Simulation summary

r²SCAN+rVV10 run on NbO4W(110) surface (space group I4_1md), 7.3 Å thick film finished: D(E) averaged from about 0.2 eV below to about 0.2 eV above EF = 0.184 states/eV per atom
r²SCAN+SOC run on GeTe2Y3(100) surface (space group Immm), 6.3 Å thick film finished: D(E) averaged from about 0.2 eV below to about 0.2 eV above EF = 0.663 states/eV per atom
BEEF-vdW run on CoMgRuSi (space group F-43m) finished: D(E) averaged from about 0.2 eV below to about 0.2 eV above EF = 0.497 states/eV per atom, mean carrier speed at the Fermi energy = 4.791 10⁵ m/s
DFT-r2SCAN run on ScSe(11-20) surface (space group P-6m2), 16.3 Å thick film finished: D(E) averaged from about 0.2 eV below to about 0.2 eV above EF = 0.947 states/eV per atom
r²SCAN+SOC run on LaYAgZn (space group F-43m), (110) surface, 10.3 Å film finished: D(E) averaged from about 0.2 eV below to about 0.2 eV above EF = 0.820 states/eV per atom
r²SCAN+D3(BJ) run on Ga3Ge2Mg3Pt(10-10) surface (space group P-62m), 11.7 Å thick film finished: D(E) averaged from about 0.2 eV below to about 0.2 eV above EF = 0.224 states/eV per atom
DFT-PBEsol run on Au2EuGe2(100) surface (space group I4/mmm), 6.6 Å thick film (remark: doubtful) finished: D(E) averaged from about 0.2 eV below to about 0.2 eV above EF = 1.480 states/eV per atom
DFT-r2SCAN run on CuGeZr(001) surface (space group P4/nmm), 6.7 Å thick film finished: D(E) averaged from about 0.2 eV below to about 0.2 eV above EF = 0.842 states/eV per atom
DFT-PBEsol run on ClEuO3Ti(100) surface (space group C2/m), 9.3 Å thick film finished: D(E) averaged from about 0.2 eV below to about 0.2 eV above EF = 1.026 states/eV per atom, spin polarization near the Fermi level = 100 %, maximum atom-resolved spin moment = 6.035 Bohr magnetons
r²SCAN+rVV10 run on Ag4MgPd5 (space group P4/mmm) finished: D(E) averaged from about 0.2 eV below to about 0.2 eV above EF = 0.244 states/eV per atom
DFT-HSE06 run on Zr2TiVN4 (space group R3m), (11-20) surface, 7.7 Å film finished: D(E) averaged from about 0.2 eV below to about 0.2 eV above EF = 0.329 states/eV per atom
DFT (LDA) run on FeAs4 (space group C2/m) finished: D(E) averaged from about 0.2 eV below to about 0.2 eV above EF = 0.122 states/eV per atom
HISS run on LaTa2Fe3 (space group P4/mmm), (110) surface, 6.4 Å film finished: D(E) averaged from about 0.2 eV below to about 0.2 eV above EF = 0.460 states/eV per atom, spin polarization near the Fermi level = 7.33 %, maximum atom-resolved spin moment = 3.010 Bohr magnetons
DFT-HSE06 run on AlFe (space group Imma) finished: D(E) averaged from about 0.2 eV below to about 0.2 eV above EF = 0.380 states/eV per atom, spin polarization near the Fermi level = -58.90 %, maximum atom-resolved spin moment = 2.787 Bohr magnetons [lab value: AlFe (Pm-3m): ordered moment = 0 μB (for Fe)]
DFT-HSE06 run on AsPt2SnSr(100) surface (space group P2_1/m), 9.1 Å thick film finished: D(E) averaged from about 0.2 eV below to about 0.2 eV above EF = 0.402 states/eV per atom
DFT-HSE06 run on Ag3Al5(010) surface (space group Cm), 7.3 Å thick film finished: D(E) averaged from about 0.2 eV below to about 0.2 eV above EF = 0.332 states/eV per atom